Within HSEsol, alunite (KAl<sub>3</sub>(SO<sub>4</sub>)<sub>2</sub>(OH)<sub>6</sub>) is found to have a Debye temperature T<sub>D</sub> of 673 K.
Pb5S2I6 (C2/m) was studied in r²SCAN, where its mean atomic volume equals 37 Å³ per atom. Experimentally, it has a volume of 35.26 Å³/atom (diffraction).
Within r²SCAN0, skutterudite PrRu₄P₁₂ is found to have a lattice parameter a of 8.016 Å. In the lab, PrRu4P12 (Im-3) shows a = 8.049 Å (skutterudite).
Within LAK, GdScS3 (Pnma) (remark: in its own antiferromagnetic order) is found to have a total magnetic moment per atom of 0.0 μB/atom.
Within G0W0 from r²SCAN, Rb<sub>2</sub>CuVS<sub>4</sub> (Fddd, #70) (r2SCAN+rVV10 optimized structure) is found to have a theoretical smallest direct gap of 2.77 eV.
Within G0W0 from HSE06, Li2WO3(TeO3) (P21/c) (on the r2SCAN structure) is found to have a theoretical E<sub>gap</sub> of 6.1 eV.
Within LC-ωPBE, Ba2YInTe5 (Cmc21) (on the r2SCAN+rVV10 structure) is found to have a theoretical E<sub>gap</sub> of 5.7 eV. As measured, it has a band gap of 1.36 eV (powder, diffuse reflectance).
Within OFR2, Mo (Im-3m) is found to have a mean atomic volume of 15 Å³ per atom. Experimentally, it has a volume of 15.58 Å³/atom (diffraction).
Within HSEsol, C15 TaV2 (Fd-3m) is found to have a lattice parameter a of 7.022 Å. Measurements on it find a = 7.16 Å (diffraction).
Within r²SCAN+D4, rock-salt ZrN (Fm-3m) is found to have a bulk modulus of 267 GPa. In the lab, it shows a bulk modulus of 216 GPa (single crystal, from measured single-crystal elastic constants).
triiron aluminide (Fm-3m, #225) was studied in MS2, where its spin magnetic moment of Fe equals 2.24 Bohr magnetons. In experiments on it, the ordered moment is 1.46 μB (for Fe, Fe II site, average).
boron subphosphide (R-3m, #166) (geometry optimized with r2SCAN) was studied in B3LYP, where its theoretical smallest direct gap equals 4.06 eV.
Within GGA-PBE, cubic Laves phase NbCo<sub>2</sub> is found to have a lattice parameter a of 6.727 Å. When it is measured, a = 6.777 Å (MgCu2 type).
cotunnite (lead dichloride) (Pnma, #62) was studied in GGA-PBEsol, where its E<sub>form</sub> equals -1.2 eV per atom. As measured, it has a formation enthalpy of -359 kJ/mol, or -1.24 eV/atom (standard enthalpy quoted from a thermochemical table).
Within r²SCAN+rVV10, Heusler Co2TiSn (Fm-3m) is found to have a mean atomic volume of 14 Å³ per atom. In the lab, Co2TiSn (Fm-3m) shows a volume of 13.91 Å³/atom (diffraction).
Within GGA-PBEsol, nickel tungsten oxide (P2/c, #13) is found to have a spin magnetic moment of Ni of 1.44 Bohr magnetons. In experiments on NiWO4 (P2/c), the ordered moment is 2.25 μB (single crystal, for Ni, single-crystal neutron diffraction).
Within vdW-DF-cx, perovskite calcium metastannate is found to have an E<sub>form</sub> of -2.4 eV per atom.
AlB2-type magnesium diboride was studied in vdW-DF-cx, where its mean atomic volume equals 10 Å³ per atom. As measured, MgB2 (P6/mmm) has a volume of 9.68 Å³/atom (diffraction).
Within optB86b-vdW, Ba<sub>3</sub>Zr<sub>2</sub>S<sub>7</sub> (P4<sub>2</sub>/mnm, #136) is found to have a mean atomic volume of 26 Å³ per atom. In the lab, it shows a volume of 26.32 Å³/atom (153 K, diffraction).
gamma-caesium lead iodide (Pnma, #62) was studied in HSEsol, where its theoretical E<sub>gap</sub> equals 2.2 eV.
hafnium indium carbide MAX phase (P6<sub>3</sub>/mmc, #194) was studied in optB88-vdW, where its mean atomic volume equals 18 Å³ per atom.
Within vdW-DF-cx, NiSO4·H2O (C2/c) is found to have a shear modulus of a randomly oriented polycrystal of 33.8 GPa, an aggregate Young's modulus of 87.2 GPa, a polycrystalline Poisson's ratio ν of 0.291, an elastic tensor component C<sub>11</sub> of 174 GPa, an elastic tensor component C<sub>12</sub> of 71.1 GPa and an elastic tensor component C<sub>13</sub> of 42.1 GPa.
Within r²SCAN, CaC2-type lutetium dicarbide is found to have an E<sub>form</sub> of -0.2 eV per atom. Experimentally, LuC2 (I4/mmm) has a formation enthalpy of -117 kJ/mol (298 K).
Within GGA-PBE, zinc indium telluride (I-4, #82) is found to have a mean atomic volume of 35 Å³ per atom.
stannic fluoride (I4/mmm, #139) was studied in r²SCANh, where its mean atomic volume equals 13 Å³ per atom. Experimentally, it has a volume of 13.01 Å³/atom (diffraction).
Sr-åkermanite (Sr2MgSi2O7) (P-421m) was studied in r²SCANh, where its mean atomic volume equals 14 Å³ per atom. In the lab, it shows a volume of 13.81 Å³/atom (293 K, diffraction).
Within vdW-DF3-opt2, zircon (ZrSiO<sub>4</sub>) is found to have a theoretical E<sub>gap</sub> of 4.7 eV. In experiments on ZrSiO4 (I41/amd), the band gap is 6.5 eV (body-centred tetragonal, approximate experimental value).
face-centered cubic elemental lead was studied in LAK, where its elastic tensor component C<sub>33</sub> equals 39.0 GPa, its elastic tensor component C<sub>44</sub> equals 13.4 GPa and its elastic tensor component C<sub>66</sub> equals 13.4 GPa. Experiment gives Pb (Fm-3m) a C44 of 14.98 GPa (fcc, single crystal, 296 K, adiabatic).
Within OFR2, pseudo-hollandite TlCr<sub>5</sub>Se<sub>8</sub> (remark: in its own antiferromagnetic order) is found to have a total magnetic moment per atom of 0.0 μB/atom.
Co<sub>2</sub>TiSi (Fm-3m, #225) was studied in optB86b-vdW, where its E<sub>form</sub> equals -0.7 eV per atom. When Co2TiSi (Fm-3m) is measured, the formation enthalpy is -245.6 kJ/mol (powder, 298 K, high-temperature direct synthesis calorimetry).
antifluorite Rb2O (Fm-3m) was studied in r²SCAN0, where its theoretical E<sub>gap</sub> equals 3.6 eV.
Within PET-OMAD, harmonic, on a structure that the potential relaxed and DFT didn't, Ti3AlC2 (P63/mmc) (remark: without LO-TO splitting) is found to have a highest Γ-point phonon frequency of 668 cm^-1. Experimentally, Ti3AlC2 (P63/mmc) has a highest zone-centre phonon of 663 cm⁻¹ (by Raman scattering).